Computed values

Q: What does MN12-SX give for Sb6Se4Te5 (P-1)?
A: The calculated width of the largest electronic gap close to EF is 0.337 eV and the calculated energy gap between occupied and unoccupied states is 0.337 eV.

Task: estimate the LDA result for a MnMgGe(100) slab (P4/nmm) (5.7 Å film).
Answer: magnetic moment per atom 0.88 μB/atom

Task: estimate the r2SCAN+D3(BJ)-ATM result for an IrRb4O4(100) slab (I4/m) (12.2 Å film) (remark: not the ground state).
Answer: largest local magnetic moment (spin contribution) 1.361 Bohr magnetons

Q: What does rMS-RPBEl give for a neutral Tl vacancy in Rb4TlF5 (I4) (40-atom cell)?
A: The net spin magnetisation per cell is 1.001 Bohr magnetons and the largest local magnetic moment (spin contribution) is 0.402 Bohr magnetons.

Task: estimate the LDA result for an Y2SrF8(001) slab (C2) (15.4 Å film).
Answer: valence band maximum below the vacuum level 8.29 eV

Q: What does r2SCAN+rVV10 give for a neutral vacancy on the Ba sublattice (site 1 of 2) in BiFe2Ba3O9 (P-3m1) (30-atom cell)?
A: The density of states within about 0.4 eV of the Fermi energy is 0.259 states/eV per atom, the spin polarisation near the Fermi level is -21.99 %, the net spin magnetisation per cell is 13.23 Bohr magnetons and the largest local magnetic moment (spin contribution) is 2.974 Bohr magnetons.

Task: estimate the PBEsol result for Mn substituting for Sn in stannite copper cadmium tin selenide (1 in 4).
Answer: net spin magnetisation per cell 2.976 Bohr magnetons and largest local magnetic moment (spin contribution) 3.496 Bohr magnetons

Task: estimate the PBEsol result for Mo2W3Ta (P4/mmm).
Answer: atomic volume 15.8 A^3/atom

Task: estimate the SevenNet-l3i5 (machine-learned potential) result for a neutral vacancy on the O sublattice (next to 2 Hf and 1 Ti) in Ti2HfSiO8 (P2/m) (48-atom cell, from the pure elements).
Answer: formation energy E_f 5.32 eV

Task: estimate the PBEsol result for an Al2Ga3SbN3As3(10-10) slab (P31m) (15.4 Å film).
Answer: surface energy σ -0.54 J/m2

Task: estimate the PET-OMat-S+D3(BJ) (machine-learned potential) result for ScClI2 (C2/m).
Answer: lowest zone-center optical phonon frequency (negative if imaginary) 43.21 cm-1

Task: estimate the r²SCAN result for Y substituting for Ba (site 2 of 2) in 6H-FeBaO3 (P63/mmc) (1 in 6).
Answer: ΔE_sub -1.64 eV

Task: estimate the r²SCAN result for a Co2TiSc(110) slab (P4/mmm) (8.4 Å film) (remark: doubtful).
Answer: work function φ 4.09 eV

Task: estimate the PBEsol result for Ni4Hf3Ge2Si2 (Immm).
Answer: ΔEf -0.85 eV/atom

Task: estimate the r²SCAN result for a B1 zirconium(III) nitride(001) slab (6.8 Å film).
Answer: surface energy σ 1.55 J/m2

Q: What does v2-sregTM give for the (100) surface of ScB4 (P4/mbm) (13.8 Å film)?
A: The calculated energy band gap is 0.00 eV.

Task: estimate the r2SCAN+D3(BJ) result for a neutral vacancy on the Zr sublattice in GaZr4Si (I422) (24-atom cell).
Answer: density of states within about 0.4 eV of the Fermi energy 0.856 states/eV per atom

Q: What does mBEEF give for Ga substituting for B (site 1 of 3) in yttrium tetraboride (P4/mbm) (1 in 32) (remark: doubtful: it includes the strain energy of another functional's geometry)?
A: The ΔE_sub is 4.75 eV.

Task: estimate the r²SCAN result for Ga substituting for Ge in strontium orthogermanate (P21/c) (1 in 4).
Answer: ΔE_sub 2.05 eV

Task: estimate the HSE06 result for neutral Cu at an interstitial site in ordered Cd0.25Zn0.75Te (R3m) (32-atom cell, from the pure elements) (remark: doubtful: it includes the strain energy of another functional's geometry).
Answer: formation energy E_f 2.19 eV

Task: estimate the HSE06 result for a neutral vacancy on the P sublattice (site 3 of 4) in AlGa5P6 (Pmm2) (24-atom cell).
Answer: calculated energy gap between occupied and unoccupied states 0.000 eV

Task: estimate the PBEsol result for an AlGa2Co3(110) slab (P4/mmm) (6.0 Å film).
Answer: work function φ 4.93 eV

Task: estimate the PBEsol result for neutral H at an interstitial site in Pd3PtSr2 (R-3m) (24-atom cell).
Answer: density of states within about 0.4 eV of the Fermi energy 0.483 states/eV per atom

Q: What does PBEsol give for an InZr2(001) slab (C2/m) (13.8 Å film)?
A: The surface energy σ is 1.54 J/m2.

Task: estimate the r²SCAN result for Sb substituting for Pb in NbTiPb2O6 (P4/mmm) (1 in 8).
Answer: ΔE_sub 2.16 eV

Q: What does PBEsol+D3 give for ordered Na0.5Li0.5In0.5Ga0.5S2 (I-4)?
A: The average electron effective mass is 0.31 m0.

Q: What does r²SCAN give for an Al2La2Ge(100) slab (Cmcm) (4.1 Å film) (remark: doubtful: the cells may differ in a second way, such as a distortion that only some of them made, so their differences needn't come from the stated change)?
A: The surface energy σ is 1.01 J/m2.

Q: What does HSE06 give for H4CoO2Br2 (C2/m)?
A: The calculated energy gap between occupied and unoccupied states is 3.998 eV and the largest local magnetic moment (spin contribution) is 2.676 Bohr magnetons.

Q: What does HSE06 give for AlGaHf (P4/nmm) (remark: doubtful: it includes the strain energy of another functional's geometry)?
A: The ΔEf is -0.44 eV/atom.

Task: estimate the DD-r2SCANH result for Al substituting for vanadium in tetragonal lanthanum orthovanadate (1 in 8) (remark: doubtful: the run may have ended in a false, metastable or unconverged electronic or spin state).
Answer: calculated width of the largest electronic gap close to EF 3.007 eV and calculated energy gap between occupied and unoccupied states 0.000 eV
When undoped LaVO4 (monoclinic monazite, P21/c) is measured, the band gap is 3.5 eV (powder).

Q: What does MACE-MPA-0 (machine-learned potential) give for ordered CuCNSe0.5S0.5 (Pm)?
A: The atomic volume is 18.9 A^3/atom.

Task: estimate the HSE06+D3(BJ) result for a two-dimensional (2D) nanosheet of Au2SnF8 (P-1) (1 layer) (remark: doubtful).
Answer: average electron effective mass 2.48 m0